Simulation summary

[r2SCAN meta-GGA] LiPd3Pt2 (No. 123): calculated E_gap = 0.00 eV
[r2SCAN meta-GGA] KRb2TeH (No. 123), uniaxial ε_[100] = +3%, ε_⊥ = 0: mean NN distance = 2.999 Å, shortest bond length from H to its first coordination sphere = 2.726 Å, d_max from H to its first coordination shell = 2.866 Å
[DFT (PBEsol)] Au5AgGa (P4/mmm): E_form = -0.07 eV atom⁻¹
[DFT-LDA] FeV (Pm-3m), -1% biaxial strain in the (001) plane: DOS near E_F (about ±0.2 eV) = 1.493 states/eV per atom, mean carrier speed at the Fermi energy = 2.619 10⁵ m/s, spin polarization ratio near the Fermi energy = 54.65 %, largest on-site spin moment = 0.688 Bohr magnetons, total energy per atom referenced to zero strain = 1.143 meV per atom, ⟨σ_∥⟩ (tension positive) = -1.527 GPa [experimental value: unstrained FeV (Pm-3m): ordered moment = 0.91 μB (for Fe, ordered alloy, average Fe moment)]
[DFT (PBEsol)] Al2BP2As (No. 119), -1% strain applied along the [100] axis (remark: without LO-TO splitting): maximum zone-center phonon frequency (no LO-TO splitting) = 632 cm^-1
[DFT (PBEsol)] BiNiBaO6 (No. 149) (remark: without LO-TO splitting): maximum zone-center phonon frequency (no LO-TO splitting) = 588 cm^-1
[r2SCAN meta-GGA] Mn4TiSc (No. 216) (remark: doubtful): E_form = -0.04 eV atom⁻¹
[CAM-B3LYP] beta-beryllium oxide, +2% (110) biaxial strain: calculated direct band gap = 12.23 eV [experimental value: unstrained BeO (P63mc): band gap = 10.6 eV]
[HSE06+BSE] magnesium orthogermanate (No. 74), lattice parameters set to Mg2ZrO4 values: BSE refractive index at 589 nm = 1.935 [experimental value: unstrained Mg2GeO4 (Fd-3m): refractive index = 1.769 (powder, at 589 nm, grain immersion in white light)]
[r2SCAN meta-GGA] Li2GeSe2Te (No. 44), +1.5% (001) biaxial strain: volume = 26.2 Å^3/atom
[DFT (PBEsol)] LaYPtGe (Amm2) (remark: without LO-TO splitting): maximum zone-center phonon frequency (no LO-TO splitting) = 178 cm^-1
[DFT (PBEsol)] anatase (titanium dioxide), -2% (100) biaxial strain: min. optical phonon freq. at Γ (imag. as negative) = 109.3 cm^-1, average lattice thermal conductivity at 300 K = 10.04 W/m-K, phonon thermal conductivity κ_ph in the plane normal to c at 300 K = 12.32 W/m-K, lattice thermal conductivity parallel to c (300 K) = 5.496 W/m-K, isotopically pure lattice thermal conductivity κ_pure at 300 K, averaged over x, y and z = 10.08 W/m-K [experimental value: TiO2 (I41/amd): thermal conductivity = 13.9 W/(m K) (film, 345 nm, in the basal plane, 295 K, beam-offset time-domain thermoreflectance), thermal conductivity = 4.3 W/(m K) (film, 345 nm, along c, 295 K, time-domain thermoreflectance); TiO2 (anatase, I41/amd): thermal conductivity = 5.7 W/(m K) (300 nm polycrystalline sputtered film, through-thickness, electrical conductivity below 3 S/m, pulsed light heating thermoreflectance)]
[SevenNet-l3i5 (machine-learned potential)] SnAlZn4La6 (No. 139): single-crystal elastic constant C44 = 26.12 GPa, Poisson's ratio (Hill) = 0.355, longitudinal wave speed c_L in a polycrystal = 3.255 km/s, polycrystalline shear wave velocity = 1.545 km/s, Debye temperature (elastic) = 171.2 K
[DFT (PBEsol)] Heusler SnCuRh2: resistivity ρ at 300 K = 4.9 uOhm cm
[DFT (PBEsol)] SnAl3Ba2 (No. 25): DOS near E_F (about ±0.2 eV) = 0.551 states/eV per atom, arithmetic mean of the Voigt and Reuss shear moduli = 31.05 GPa, Hill-averaged Young's modulus = 74.37 GPa, ħω_p (directional average) = 2.422 eV, (ρλ)_avg over directions = 30.45 10⁻¹⁶ Ω m², Poisson's ratio (Hill) = 0.198
[PBEsol+DMFT] VK2Br3F (No. 71), lattice parameters set to K2VCl3F values: calculated E_gap = 3.00 eV